Calculated properties

- As3Se2SCl3 in R3, No. 146: rVV10 volume per atom 24.1 Å³ per atom
- In2Rh3Mg in P-3m1, No. 164: r2SCAN volume per atom 15.9 Å³ per atom
- PoS2 in Fm-3m, No. 225: LDA volume per atom 24.1 Å³ per atom
- VZr2Si2 in P4/mbm, No. 127: PBEsol volume per atom 16.6 Å³ per atom
- RhIrMn3Se8 in Cm, No. 8: PBEsol (remark: not the ground state) volume per atom 20.8 Å³ per atom
- ScPt2Si in Cmcm: r2SCAN volume per atom 15.9 Å³ per atom
- FeB-type hafnium monosilicide: r2SCAN volume per atom 16.9 Å³ per atom [observed: volume 16.97 Å³/atom (diffraction)]
- In3HgZn2P3S3 in Cm, No. 8: r2SCAN volume per atom 23.8 Å³ per atom